[LDA] trigonal Ga6AsSb5 (P3m1): heat of formation = -0.14 eV atom⁻¹
[vdW-DF] rhombohedral RuZnP2 (R3m): heat of formation = -0.12 eV atom⁻¹
[r2SCAN] tetragonal LuScO3 (lutetium scandate) (I4/mcm): heat of formation = -3.55 eV atom⁻¹
[PET-OMat-S (machine-learned potential)] orthorhombic Zr2NbCN2 (Immm): heat of formation = -1.32 eV atom⁻¹
[PBE+U] monoclinic ZnGdAs (P21/m): heat of formation = -0.69 eV atom⁻¹
[RPBE] hexagonal V2SrBaS6 (P-6m2) (remark: doubtful: it includes the strain energy of another functional's geometry): heat of formation = -1.40 eV atom⁻¹
[LDA] hexagonal MnCdAsCl (P-6m2) (remark: doubtful: it includes the strain energy of another functional's geometry): heat of formation = -0.17 eV atom⁻¹
[PBE] Cs2AuF4 (I4/mmm) (remark: doubtful: it includes the strain energy of another functional's geometry): heat of formation = -1.93 eV atom⁻¹
[RPBE] cubic VSrO3 (Pm-3m), FM spin arrangement (remark: doubtful: it includes the strain energy of another functional's geometry): heat of formation = -2.55 eV atom⁻¹
[PBE] rhombohedral Ga2Cr5B3 (R-3m): heat of formation = -0.10 eV atom⁻¹
[r2SCAN] monoclinic gadolinia (remark: doubtful: it includes the strain energy of another functional's geometry): heat of formation = -3.75 eV atom⁻¹ [observed: formation enthalpy = -1816 kJ/mol (B-type (monoclinic), 298.15 K, combustion calorimetry)]
[PBEsol] cubic AgCoFeCr (F-43m): heat of formation = 0.57 eV atom⁻¹
[MS2] monoclinic ScYBN3 (C2/m) (remark: doubtful: it includes the strain energy of another functional's geometry): heat of formation = -1.31 eV atom⁻¹
[MACE-MPA-0 (machine-learned potential)] orthorhombic Cd8NaCsSb6 (Pmmm): heat of formation = -0.14 eV atom⁻¹
[r2SCAN] tetragonal YTaO4 (yttrium tantalate) (P-4m2) (remark: doubtful: it includes the strain energy of another functional's geometry): heat of formation = -3.32 eV atom⁻¹ [observed: YTaO4 (M' monoclinic, P2/c): formation enthalpy = -2067 kJ/mol (powder, 298 K, oxide melt solution calorimetry with literature oxide enthalpies)]
[PET-OMat-S (machine-learned potential)] rhombohedral ZnPbSe2 (R3m): heat of formation = -0.50 eV atom⁻¹
[PET-MAD-S 1.6 (machine-learned potential)] trigonal ScBN2 (P3m1): heat of formation = -0.87 eV atom⁻¹
[PBE] trigonal TaBiCs4H12 (P-3m1): heat of formation = 0.16 eV atom⁻¹
[PBE] orthorhombic InBPAs (Pmm2): heat of formation = 0.14 eV atom⁻¹
[PBEsol] cubic Cu2Co (Fm-3m): heat of formation = 0.75 eV atom⁻¹
[PET-MAD-S 1.6 (machine-learned potential)] In2Ga5As7 (Cm), Cm order with 33% unlike pairs: heat of formation = -0.41 eV atom⁻¹
[PET-OMAD-S (machine-learned potential)] orthorhombic AuLiB2C2 (Imm2): heat of formation = 0.09 eV atom⁻¹
[LDA] rhombohedral TaTiCSi (R3m) (remark: doubtful: it includes the strain energy of another functional's geometry): heat of formation = -0.62 eV atom⁻¹
[PET-MAD-S 1.6 (machine-learned potential)] W3Mo (P2/m): heat of formation = -0.01 eV atom⁻¹
[PBE] rhombohedral Pb7S4Se3 (R-3m): heat of formation = -0.55 eV atom⁻¹
[PBEsol] hexagonal GST-147 (P-3m1) (remark: doubtful: it includes the strain energy of another functional's geometry): heat of formation = -0.11 eV atom⁻¹ [observed: formation enthalpy = -135.32 kJ/mol (layered tetradymite-like, 298 K, silver-saturated, extrapolated from 455-505 K, EMF of galvanic cells)]
[PBE+D3(BJ)] hexagonal NbYSe2Te2 (P-6m2): heat of formation = -0.78 eV atom⁻¹
[r²SCAN+rVV10] hexagonal MoW3O8 (P-6m2): heat of formation = -2.09 eV atom⁻¹
[r2SCAN] monoclinic SnBi2FeO6 (Cm) (remark: not the ground state; doubtful: it includes the strain energy of another functional's geometry): heat of formation = -1.37 eV atom⁻¹
[MACE-MPA-0 (machine-learned potential)] ZrTaAlC (P-6m2): heat of formation = -0.62 eV atom⁻¹
[PBE] cubic TlPbI3 (thallium lead iodide) (Pm-3m): heat of formation = -0.64 eV atom⁻¹
[LDA] tetragonal Nb2HfSr3O9 (P4/mmm) (remark: doubtful: it includes the strain energy of another functional's geometry): heat of formation = -3.52 eV atom⁻¹